Calculated properties

Compound; System; Functional; Calculated Eg^dir [eV]; experiment
wurtzite gallium(III) phosphide; under biaxial strain of +1.5% in the (11-20) plane; HSE06@PBE; 2.109; GaP (wurtzite, P63mc): band gap = 2.13 eV (nanostructure, 4 K)